First-principles data

At the r²SCAN+D4 level, GaAuBi₂ in R3m (pressurized to 6 GPa) shows a mean density of states in a window of roughly ±0.2 eV centred on EF of 0.376 states/eV per atom and a mean carrier speed at the Fermi energy of 7.722 10⁵ m/s.
According to PBEsol, Al₅B₂P₂N₅ in R3m has a V/N of 11.0 Å3/atom.
At the HSE06 level, NaAgIn₂S₂Te₂ in C2 shows a V/N of 30.1 Å3/atom.
According to rev-vdW-DF2, Ag₂BiSbSe₄ in P2/m has a lowest zone-center optical phonon frequency (negative if imaginary) of 35.58 cm^-1.
At the RPA@r²SCAN level, 1T-SnSe₂ in P3̄m1 shows an E_f of -0.43 eV per atom. In experiments on it, the formation enthalpy is -0.4308 eV/atom (298 K).
According to PET-MAD-S 1.6 (machine-learned potential), CuAlI₄ in I4̄ has a highest Γ-point phonon frequency of the simulation cell of 337.6 cm^-1.
At the PBEsol level, ScSbTi₄O₁₁ in Cm shows a hole eff. mass (directional harmonic avg.) of 1.936 m₀ and a highest Γ-point phonon frequency of the simulation cell of 916.1 cm^-1.
According to r²SCAN+SOC, Zn₄SnSe₅ in I4/mmm has a computed electronic band gap of 0.00 eV.
According to r²SCAN, Cu3Ga2Al in P4/mmm (on the lattice of Ni3Ga2Al) has a mean density of states in a window of roughly ±0.2 eV centred on EF of 0.307 states/eV per atom, an orientationally averaged unscreened plasma frequency of 7.431 eV, an in-plane Drude plasma frequency of 7.594 eV, a Drude plasma frequency for light polarized along c of 7.094 eV, an orientation-averaged ρλ product of 8.567 10⁻¹⁶ Ω m² and an in-plane ρ0 × λ (⊥ c) of 8.386 10⁻¹⁶ Ω m².
At the HISS+SOC level, ordered Mg₀.₅Cd₀.₅Pt in I4/mmm shows a mean density of states in a window of roughly ±0.2 eV centred on EF of 0.213 states/eV per atom and a mean carrier speed at the Fermi energy of 11.95 10⁵ m/s.
According to HSE06, CdZnHg₂Se₃Te in Cm has a hole eff. mass (directional harmonic avg.) of 0.140 m₀ and an enthalpy of mixing ΔH_mix from the Cm end members CdZn₃Se₃Te and CdHg₃Se₃Te of 7.106 meV per atom.
According to r²SCAN, NbRhSn in F4̄3m (under uniaxial strain of +1.5% in the [111] direction) has a cell parameter a of 6.180 Å, a mass per unit volume of 8.852 g cm⁻³, an avg. NN distance rNN of 2.666 Å, a shortest Rh–neighbor distance in the first coordination shell of 2.663 Å, a largest Rh–ligand distance in the first coordination shell of 2.714 Å and an average strain perpendicular to the loading direction of -0.459 %. Experimentally, unstrained NbRhSn (AgAsMg type, F-43m) has a density of 9.06 g/cm³ (powder, X-ray density). Experimentally, unstrained NbRhSn (F-43m) has a = 6.132 Å (diffraction).